Calculated properties

- F5KLuNa (space group Ama2, no. 40): r2SCAN+rVV10 computed band gap 6.35 eV
- LiCu2P2 (space group I4/mmm): isotropic Eliashberg theory in PBEsol T_c (isotropic Migdal–Eliashberg) 0.0 K
- Br3ClLi4 (space group Pm-3m, no. 221): r2SCAN+rVV10 mean atomic volume 19.2 Å3/atom
- LaScSb (space group I4/mmm): r2SCAN+rVV10 heat of formation -1.05 eV atom⁻¹
- H4HfLi2 (space group R-3m, no. 166): r²SCAN smallest principal value of the plasma frequency tensor 1.42 eV, maximum directional plasma frequency ω_p,max 4.49 eV, RMS Fermi velocity v_F,rms 6.53 10⁵ m/s, resistivity × mean free path (ρλ) 23.6 10⁻¹⁶ Ω m², ρ_0λ along the optimal transport axis 16.6 10⁻¹⁶ Ω m², ρλ along the worst axis 150.0 10⁻¹⁶ Ω m²
- anosovite-type N5Ta3: r²SCAN heat of formation -1.27 eV atom⁻¹; vs measured: formation enthalpy = -849.8 kJ/mol, or -1.101 eV/atom (powder, high-temperature oxide melt drop solution calorimetry)
- LiNiAlSi (space group F-43m): PBEsol heat of formation -0.42 eV atom⁻¹
- PaTaTc2 (space group Fm-3m, no. 225): r²SCAN magnetic moment per atom 0.00 μB/atom
- BrMoS (space group F-43m, no. 216): r²SCAN decomposition energy (negative if stable) -24 meV per atom
- rock-salt SrTe (space group Fm-3m): r2SCAN+rVV10, averaged at 300 K ⟨m_h*⟩ 0.65 m0
- O2Sb2Sr5 (space group Pbam, no. 55): r2SCAN+rVV10 conduction-band effective mass 0.42 m0
- BaCdTi2O6 (space group R-3): r²SCAN mean atomic volume 13.0 Å3/atom
- K3NaNi2Se4 (space group Pmm2, no. 25): HSE06 computed smallest valence-to-conduction band separation at the same k-point 2.44 eV
- AgAs2NaS4 (space group P1, no. 1), gap: HSE06, wavelength: 589, thickness: 500: PBE with spin-orbit coupling, by independent particles and with the shift to HSE06's gap ε_∞ (IPA+SOC) 8.62
- LuOs2Si2 (space group I4/mmm, no. 139): r²SCAN planar-surface α_s 47 %, localised surface plasmon Q factor (−ε_1/ε_2) for 633 nm light 0.08, reflectivity R(λ = 633 nm) 41 %, visible light transmittance of a film 10 nm thick 47 %, difference in %R between polarizations (λ = 633 nm) 21 points, middle principal plasma frequency normalised by the highest 0.86
- mackinawite (FeS) (space group P4/nmm): r²SCAN magnetic moment per atom 0.00 μB/atom
- Hf3NSi (space group Cmcm, no. 63): r²SCAN magnetic moment per atom 0.00 μB/atom
- Br3LiSr (space group Cmcm, no. 63): r2SCAN+rVV10 computed smallest valence-to-conduction band separation at the same k-point 5.11 eV
- O3W (space group R3c, no. 161): r²SCAN mean atomic volume 13.5 Å3/atom; vs measured: O3W (P21/c): volume = 13.24 Å³/atom (diffraction)
- NH4In2I3 (space group Amm2): rev-vdW-DF2 heat of formation -0.43 eV atom⁻¹
- Sr2InTaO6 (space group I4/m): HSE06 mean atomic volume 13.4 Å3/atom; vs measured: volume = 13.68 Å³/atom (diffraction)
- CsLuMgS3 (space group Cmcm, no. 63): HSE06+D3 computed band gap 3.87 eV
- Cs2F6NaSb (space group Fm-3m, no. 225): r²SCAN density 4.66 g/cm^3, decomposition energy (negative if stable) 64 meV per atom, cohesive energy per atom 3.82 eV atom⁻¹
- BaHgO3 (space group Pm-3m): r²SCAN mean atomic volume 15.1 Å3/atom